Computed values

HSEsol predicts that rhombohedral KBO2 (potassium metaborate) (space group R-3c) has a calculated energy band gap of 5.9 eV.
In the lab, ReSi1.75 (alloy, triclinic, P1) shows a band gap of 0.12 eV (298 K, indirect, optical measurements). HLE17 predicts that monoclinic Re4Si7 (space group Cm) (at the r2SCAN geometry) has a calculated energy band gap of 0.2 eV.
Measurements on K3NaSn3Se8 (tetragonal) find a band gap of 2.2 eV. r2SCANh predicts that K3NaSn3Se8 (space group P4/nbm) (on the r2SCAN+rVV10 structure) has a calculated energy band gap of 2.4 eV.
Experiment gives BiTeCl (P63mc) a band gap of 0.77 eV (an absorption edge that doping may raise slightly, at 5 K, by infrared transmission, on thin flakes). r2SCAN0 predicts that BiTeCl (space group P63mc) (on the r2SCAN+rVV10 structure) has a calculated energy band gap of 2.6 eV.
Experimentally, NaBiO3 (R-3) has a band gap of 2.6 eV. vdW-DF-cx gives ilmenite-type sodium bismuthate a calculated energy band gap of 1.2 eV.
When RbPb2Br5 (I4/mcm) is measured, the optical gap is 3.51 eV (tetragonal layered, powder, optical absorption spectroscopy). r2SCAN0 gives RbPb2Br5 (space group I4/mcm) a calculated energy band gap of 4.8 eV.
In experiments on TlSe (I4/mcm), the band gap is 0.73 eV (tetragonal, single crystal, indirect, optical absorption). PBE0 predicts that tetragonal thallium monoselenide (r2SCAN+rVV10 optimized structure) has a calculated energy band gap of 1.1 eV.
As measured, TlCl (Pm-3m) has a band gap of 3.2 eV (cubic). HSEsol predicts that B2 thallium(I) chloride has a calculated energy band gap of 2.6 eV.
BEEF-vdW gives trigonal Ca3Ga3TaSi2O14 (CTGS) (space group P321) a calculated energy band gap of 4.0 eV.
Measurements on Ag2CrO4 (Pnma) find a band gap of 1.76 eV (orthorhombic, powder, UV-vis diffuse reflectance). optB86b-vdW predicts that Ag2CrO4 (space group Pnma) has a calculated energy band gap of 1.2 eV.
As measured, AuTeI (P21/c) has an optical gap of 0.9 eV (approximate value, spectral reflectance). r2SCAN0 gives monoclinic AuTeI (space group P2_1/c) (r2SCAN+rVV10 optimized structure) a calculated energy band gap of 2.1 eV.
When KGaSnSe4 (γ, cubic, Pa-3) is measured, the band gap is 2.1 eV. mTASK predicts that orthorhombic KGaSnSe4 (space group I222) (r2SCAN+rVV10 optimized structure) has a calculated energy band gap of 2.8 eV.